Simulation summary

ZrHfN2 in No. 129, on the lattice of HfTiN2 by PBE => calculated energy band gap 0.00 eV
SiSe2 in No. 122 by GW (G0W0@PBE) => calculated energy band gap 3.62 eV [observed: SiSe2 (phase not stated): band gap = 2.4 eV]
Zn2SSe in No. 115, +1.5% biaxial strain in the (001) plane by HSE06@PBE => calculated energy band gap 2.45 eV
PtCdF6 in No. 148 by PBEsol => calculated energy band gap 2.23 eV
VSe in No. 225, started as R-3m by PW91 (remark: not the ground state) => calculated energy band gap 0.00 eV
Sn4PbS2Te3 in No. 107 by HSEsol => calculated energy band gap 0.29 eV
BN in No. 187 by GW (G0W0@LDA) => calculated energy band gap 5.80 eV [observed: optical gap = 6.04 eV (deep-UV cryogenic micro-photoluminescence of the exciton)]
4H-PbI2 by HSE06 => calculated energy band gap 2.84 eV [observed: PbI2 (P63mc): optical gap = 2.55 eV (nanostructure, 4 nm, 4 K, exciton photoluminescence peak wavelength)]
GeSc2SeTe3 in No. 44, -1.5% biaxial strain in the (100) plane by RPBE => calculated energy band gap 0.16 eV
TlSnF3 in Pm-3m by HSE06@PBE => calculated energy band gap 0.90 eV
antifluorite PbMg2, -2% uniaxial strain along [110] by PBE => calculated energy band gap 0.00 eV
CdZn9 in Amm2, at 10 GPa by r2SCAN => calculated energy band gap 0.00 eV
Ta3Al3N8 in No. 6, -0.75% biaxial strain in the (001) plane by HSE06@PBE => calculated energy band gap 3.19 eV
PtSnTe4, ultrathin sheet, +1.2% biaxial strain in its plane by HSE03 => calculated energy band gap 0.20 eV
perovskite ScLaO3, -2% biaxial strain in the (001) plane by HSEsol => calculated energy band gap 5.75 eV [observed: unstrained ScLaO3 (Pnma): band gap = 6.0 eV (onset of optical conductivity)]
SnSi4Ge5 in No. 8, +4.5% uniaxial strain along [001], other dimensions held by LDA => calculated energy band gap 0.20 eV
VHfSe4 in No. 65 by HSE06 => calculated energy band gap 0.00 eV
CuS2 in No. 58, +1.5% uniaxial strain along [100], other dimensions held by PBE => calculated energy band gap 0.00 eV [observed: unstrained CuS2 (Pa-3): band gap = 0 eV (a metal, no gap)]
wurtzite ZnSe by HSE06@PBE => calculated energy band gap 2.41 eV [observed: band gap = 2.8 eV (wurtzite, 300 K, direct)]
fluorite-type SiO2 in No. 225 by HSE06@PBE => calculated energy band gap 3.65 eV [observed: SiO2 (quartz, P3121): band gap = 9.0 eV (approximate)]
GeSi7 in No. 115 by HSE06 => calculated energy band gap 1.19 eV
Al2SeS in No. 187, on the lattice of Ga2SeS by HSE06 => calculated energy band gap 1.83 eV
Sn3Si2GeS12 in P1 by mBJ => calculated energy band gap 2.25 eV
PtSnSe4, ultrathin sheet, +1.2% uniaxial strain in its plane, at right angles to a shortest lattice vector by PBE0@PBE => calculated energy band gap 2.13 eV